First-principles data

## Li$_2$LaZn$_2$Si$_2$ [R$\bar{3}$m, no. 166]
the RPA on formation and cohesion (on r2SCAN's orbitals) results
formation energy E$_f$ at the RPA level: -0.458 eV atom⁻¹

## ScCu$_4$Sn [F$\bar{4}$3m, no. 216]
the RPA on formation and cohesion (on r2SCAN's orbitals) results
remark: from white Sn
formation energy E$_f$ at the RPA level: -0.239 eV atom⁻¹

## ordered Ba$_{0.5}$Sr$_{0.5}$Al$_2$O$_4$ [P2$_1$, no. 4]
the RPA on formation and cohesion (on r2SCAN's orbitals) results
formation energy E$_f$ at the RPA level: -3.38 eV atom⁻¹
cohesive energy in the random-phase approximation: 5.95 eV atom⁻¹

## Ce$_2$Ru$_2$Pb [Cmmm, no. 65]
the RPA on formation and cohesion (on r2SCAN's orbitals) results
formation energy E$_f$ at the RPA level: -0.395 eV atom⁻¹

## InGeTe3 [R-3]
the RPA on formation and cohesion (on r2SCAN's orbitals) results
formation energy E$_f$ at the RPA level: -0.257 eV atom⁻¹
cohesive energy in the random-phase approximation: 2.85 eV atom⁻¹

## L21 Co$_2$TaAl
the RPA on formation and cohesion (on r2SCAN's orbitals) results
remark: from ferromagnetic hcp Co
formation energy E$_f$ at the RPA level: -0.392 eV atom⁻¹

## B$_2$O$_3$-II
the RPA on formation and cohesion (on r2SCAN's orbitals) results
formation energy E$_f$ at the RPA level: -2.58 eV atom⁻¹
cohesive energy in the random-phase approximation: 6.29 eV atom⁻¹
experimental value: B2O3 (phase not stated): cohesive energy = 754.43 kcal/mol (single crystal, atomization enthalpy at 298.15 K); B2O3 (α (hexagonal), P3121): formation enthalpy = -1272.8 kJ/mol (single crystal)

## V$_5$SiB$_2$ [I4/mcm, no. 140]
the RPA on formation and cohesion (on r2SCAN's orbitals) results
formation energy E$_f$ at the RPA level: -0.69 eV atom⁻¹

## Ca$_2$PH [R$\bar{3}$m, no. 166]
the RPA on formation and cohesion (on r2SCAN's orbitals) results
formation energy E$_f$ at the RPA level: -0.89 eV atom⁻¹
cohesive energy in the random-phase approximation: 3.09 eV atom⁻¹

## BaMg$_2$O$_3$ [Immm, no. 71]
the RPA on formation and cohesion (on r2SCAN's orbitals) results
formation energy E$_f$ at the RPA level: -2.93 eV atom⁻¹
cohesive energy in the random-phase approximation: 4.92 eV atom⁻¹

## ordered Sr$_{0.5}$Ca$_{0.5}$O$_2$ [C2, no. 5]
the RPA on formation and cohesion (on r2SCAN's orbitals) results
formation energy E$_f$ at the RPA level: -2.17 eV atom⁻¹
cohesive energy in the random-phase approximation: 4.32 eV atom⁻¹

## KLi$_2$BO$_3$ [Pnma, no. 62]
the RPA on formation and cohesion (on r2SCAN's orbitals) results
formation energy E$_f$ at the RPA level: -2.374 eV atom⁻¹

## KCuTe [P6$_3$/mmc, no. 194]
the RPA on formation and cohesion (on r2SCAN's orbitals) results
formation energy E$_f$ at the RPA level: -0.75 eV atom⁻¹

## A-type Y2O3 [P-3m1]
the RPA on formation and cohesion (on r2SCAN's orbitals) results
formation energy E$_f$ at the RPA level: -3.86 eV atom⁻¹
cohesive energy in the random-phase approximation: 7.04 eV atom⁻¹
experimental value: Y2O3 (Ia-3): formation enthalpy = -1905.3 kJ/mol (298 K); Y2O3 (cubic, Ia-3): cohesive energy = 7.2726 eV per atom (0 K)

## HfSi2 [P6422]
the RPA on formation and cohesion (on r2SCAN's orbitals) results
formation energy E$_f$ at the RPA level: -0.40 eV atom⁻¹
cohesive energy in the random-phase approximation: 5.49 eV atom⁻¹

## LiBeBO$_3$ [P$\bar{1}$, no. 2]
the RPA on formation and cohesion (on r2SCAN's orbitals) results
formation energy E$_f$ at the RPA level: -2.75 eV atom⁻¹
cohesive energy in the random-phase approximation: 5.68 eV atom⁻¹

## MgSiAsP [I2$_1$2$_1$2$_1$, no. 24]
the RPA on formation and cohesion (on r2SCAN's orbitals) results
remark: from grey As
formation energy E$_f$ at the RPA level: -0.47 eV atom⁻¹

## La$_3$YO$_6$ [R$\bar{3}$, no. 148]
the RPA on formation and cohesion (on r2SCAN's orbitals) results
formation energy E$_f$ at the RPA level: -3.67 eV atom⁻¹

## TiV$_2$ [I4/mmm, no. 139]
the RPA on formation and cohesion (on r2SCAN's orbitals) results
remark: from hcp Ti
formation energy E$_f$ at the RPA level: 0.19 eV atom⁻¹

## inverse Heusler Mn$_2$CoSi
the RPA on formation and cohesion (on r2SCAN's orbitals) results
remark: from α-Mn and ferromagnetic hcp Co
formation energy E$_f$ at the RPA level: -0.27 eV atom⁻¹

## BeAl$_2$SiN$_4$ [Pmn2$_1$, no. 31]
the RPA on formation and cohesion (on r2SCAN's orbitals) results
formation energy E$_f$ at the RPA level: -1.45 eV atom⁻¹
cohesive energy in the random-phase approximation: 5.60 eV atom⁻¹

## HfTi$_3$N [Pmn2$_1$, no. 31]
the RPA on formation and cohesion (on r2SCAN's orbitals) results
remark: from hcp Ti
formation energy E$_f$ at the RPA level: -0.759 eV atom⁻¹

## NbP [I4$_1$md, no. 109]
the RPA on formation and cohesion (on r2SCAN's orbitals) results
formation energy E$_f$ at the RPA level: -1.08 eV atom⁻¹
cohesive energy in the random-phase approximation: 6.23 eV atom⁻¹

## Ca2As [I4/mmm]
the RPA on formation and cohesion (on r2SCAN's orbitals) results
remark: from grey As
formation energy E$_f$ at the RPA level: -1.04 eV atom⁻¹

## Li$_4$B$_2$O$_5$ [Pca2$_1$, no. 29]
the RPA on formation and cohesion (on r2SCAN's orbitals) results
formation energy E$_f$ at the RPA level: -2.427 eV atom⁻¹
cohesive energy in the random-phase approximation: 5.08 eV atom⁻¹

## cubic BaSnO3 [Pm-3m]
the RPA on formation and cohesion (on r2SCAN's orbitals) results
remark: from white Sn
formation energy E$_f$ at the RPA level: -2.54 eV atom⁻¹

## V3Zn [Cmmm]
the RPA on formation and cohesion (on r2SCAN's orbitals) results
formation energy E$_f$ at the RPA level: 0.00 eV atom⁻¹

## CaAg [Cmcm, no. 63]
the RPA on formation and cohesion (on r2SCAN's orbitals) results
formation energy E$_f$ at the RPA level: -0.26 eV atom⁻¹
cohesive energy in the random-phase approximation: 2.40 eV atom⁻¹
experimental value: formation enthalpy = -56 kJ/mol (alpha-TlI type, solution calorimetry)

## ScInTe$_3$ [R3m, no. 160]
the RPA on formation and cohesion (on r2SCAN's orbitals) results
formation energy E$_f$ at the RPA level: -0.888 eV atom⁻¹
cohesive energy in the random-phase approximation: 3.50 eV atom⁻¹

## Ba$_3$SbBO$_3$ [P6$_3$/mmc, no. 194]
the RPA on formation and cohesion (on r2SCAN's orbitals) results
formation energy E$_f$ at the RPA level: -2.55 eV atom⁻¹
cohesive energy in the random-phase approximation: 5.18 eV atom⁻¹

## SrCuSeF [P4/nmm, no. 129]
the RPA on formation and cohesion (on r2SCAN's orbitals) results
formation energy E$_f$ at the RPA level: -2.28 eV atom⁻¹
cohesive energy in the random-phase approximation: 4.25 eV atom⁻¹

## La$_3$PSe$_2$ [Immm, no. 71]
the RPA on formation and cohesion (on r2SCAN's orbitals) results
formation energy E$_f$ at the RPA level: -2.02 eV atom⁻¹